In experiments on unstrained GeO2 (rutile, P42/mnm), the band gap is 4.68 eV (10 K, optical absorption).
Q: What does HSE06@PBE give for α-cristobalite GeO2 in P41212 (+2.4% biaxial strain in the (001) plane, other dimensions held)?
A: The calculated energy gap is 5.27 eV.

Q: What does PET-OMAD-S (machine-learned potential) give for GeSi4C5 in P3m1 (remark: without LO-TO splitting)?
A: The highest Γ-point phonon frequency is 894 cm-1.

Q: What does PET-MAD-S 1.6 (machine-learned potential) give for ordered InP0.5As0.5 in P3m1, trigonal?
A: The G_VRH is 27.71 GPa, the Young's modulus (Voigt–Reuss–Hill average) is 72.11 GPa, the elastic stiffness c11 is 99.73 GPa, the elastic stiffness c12 is 45.60 GPa, the elastic stiffness c13 is 33.59 GPa and the elastic stiffness c33 is 119.8 GPa.

Q: What does MACE-MPA-0 (machine-learned potential) give for ordered CdS0.25Se0.25Te0.5 in P3m1, trigonal?
A: The lowest Γ-point phonon frequency excluding acoustic modes (imaginary reported as negative) is 23.06 cm-1.

Task: estimate the B3LYP result for Al4PSb2As in Pmm2 (at 4 GPa).
Answer: calculated direct band gap 1.921 eV

Q: What does DFT-PBEsol give for Co6PdGaN2 in P4/mmm, tetragonal?
A: The cell length a is 3.711 Å, the lattice constant c is 7.441 Å, the crystallographic density Dx is 9.038 g/cc, the average nearest-neighbour interatomic distance is 2.001 Å, the shortest Ga–neighbor distance in the first coordination shell is 2.563 Å and the first-shell Ga bond distance (max.) is 2.624 Å.

Q: What does DFT-PBE give for HfVN2 in P4/mmm (remark: not the ground state)?
A: The lowest Γ-point phonon frequency excluding acoustic modes (imaginary reported as negative) is 140.3 cm-1.

Q: What does DFT-PBE give for C15 LaAl2?
A: The average DOS within approximately ±0.2 eV of the Fermi level is 0.649 states/eV per atom.

Task: estimate the DFT-PBEsol result for Hf2W in Cmmm, orthorhombic (+2.4% axial strain in the [010] direction).
Answer: calculated energy gap 0.00 eV

Q: What does PW91 give for MgZnSiO4 in Imma (-0.8% biaxial strain in the (001) plane)?
A: The calculated energy gap is 2.93 eV.

Task: estimate the DFT (r2SCAN) result for RbAgO in I4/mmm, tetragonal (-0.5% isotropic strain within the (100) plane) (remark: doubtful).
Answer: harmonic average of the effective mass of holes over crystal directions 4.032 mₑ

Q: What does DFT (r2SCAN) give for GaBiO3 in R-3c, rhombohedral?
A: The calculated energy gap is 2.75 eV.

Task: estimate the DFT (r2SCAN) result for rutile SnO2 ((110) plane strained biaxially by +2%, remaining dimensions unchanged).
Answer: strain energy Es 16.45 meV/atom and average of the two in-plane principal stresses (tension taken as positive) 10.35 GPa

Task: estimate the DFT-PBEsol result for ZnInGaTe4 in C2, monoclinic (+3% isotropic strain within the (001) plane).
Answer: harmonic average of the effective mass of holes over crystal directions 0.169 mₑ, strain energy Es 11.54 meV/atom and average of the two in-plane principal stresses (tension taken as positive) 1.918 GPa

Task: estimate the PET-MAD-S 1.6+D3(BJ) (machine-learned potential) result for ordered InTe0.25Se0.375S0.375 in Pm, monoclinic.
Answer: incompressibility 27 GPa

Experiment gives unstrained Ti3C2Ge (P63/mmc) a = 3.087 Å (powder, X-ray diffraction) and a density of 5.55 g/cm³ (theoretical density from lattice parameters).
Task: estimate the DFT-PBE result for Ti3C2Ge in P63/mmc, hexagonal (+2.4% isotropic strain within the (0001) plane).
Answer: cell length a 3.171 Å, lattice constant c 17.68 Å, crystallographic density Dx 5.184 g/cc, average nearest-neighbour interatomic distance 2.245 Å, shortest C–neighbor distance in the first coordination shell 2.116 Å and first-shell C bond distance (max.) 2.230 Å

Q: What does PET-OMAD-S (machine-learned potential) give for ordered Ta0.5Nb0.5Si in R-3m, rhombohedral?
A: The lowest Γ-point phonon frequency excluding acoustic modes (imaginary reported as negative) is 92.22 cm-1.

Q: What does DFT (r2SCAN) give for Cd2SnS3 in P-3m1?
A: The lowest Γ-point phonon frequency excluding acoustic modes (imaginary reported as negative) is 53.96 cm-1.

Q: What does DFT-PBEsol give for Rb2S in Pnma, orthorhombic?
A: The static dielectric constant ε0 is 9.5.

Task: estimate the DFT (LDA) result for InGaAlP3 in Cm (remark: doubtful: it includes the strain energy of another functional's geometry).
Answer: enthalpy of formation -0.40 eV/atom

Q: What does PET-MAD-S 1.6 (machine-learned potential) give for PbCdSSe in P3m1, trigonal (remark: without LO-TO splitting)?
A: The highest Γ-point phonon frequency is 284 cm-1.

Task: estimate the DFT-PBE result for Si7C3Ge4 in R3m.
Answer: enthalpy of formation 0.33 eV/atom

Q: What does GFN1-xTB (tight binding) give for GeSi3C3Sn in P3m1, trigonal (+1.6% [11-20] uniaxial strain, lateral dimensions fixed)?
A: The average DOS within approximately ±0.2 eV of the Fermi level is 0.047 states/eV per atom, the strain energy Es is 2.593 meV/atom and the uniaxial stress (tension positive) is 3.694 GPa.

Q: What does PET-OMat-S (machine-learned potential) give for a two-dimensional crystal of RuFeBr6 (-1.6% equibiaxial in-plane strain)?
A: The strain energy Es is 11.27 meV/atom and the avg. in-plane σ2D (tension > 0) is -1.179 N/m.

In experiments on SrTiO3 (Pm-3m), the electron mass is 1.8 mₑ (roughly, a density-of-states mass, at light doping, below 9 K, from the electronic specific heat, on Nb-doped single crystals).
Q: What does DFT-PBE give for cubic SrTiO3 in Pm-3m?
A: The CBM effective mass is 0.58 mₑ.

Task: estimate the PET-OMAD-S+D3(BJ) (machine-learned potential) result for GaB3N3P in P3m1, trigonal.
Answer: mean atomic volume 9.9 Å³ per atom

Q: What does DFT-PBE give for ZnSiN2 in P3m1, trigonal (at p = 9 GPa)?
A: The volume change is -4.671 %.

Task: estimate the DFT (r2SCAN) result for ReSeTe in P63mc, hexagonal.
Answer: average DOS within approximately ±0.2 eV of the Fermi level 0.787 states/eV per atom

Task: estimate the DFT-PBEsol result for ordered Sn0.5Si0.5O2 in F-43m, cubic (remark: without LO-TO splitting).
Answer: highest Γ-point phonon frequency 1080 cm-1

Task: estimate the r²SCAN+rVV10 result for MoVTe2Se2 in P3m1, trigonal (+1.5% isotropic strain within the (0001) plane).
Answer: total magnetic moment per atom 0.17 μ_B/atom

Task: estimate the r²SCAN+D3(BJ) result for ordered MgS0.5Se0.5 in P-4m2, tetragonal (+1.6% axial strain in the [001] direction).
Answer: mean atomic volume 24.1 Å³ per atom

Q: What does DFT-PBEsol give for HfTaTi2O8 in Pmmm, orthorhombic (+1% isotropic strain within the (001) plane)?
A: The mean atomic volume is 11.5 Å³ per atom.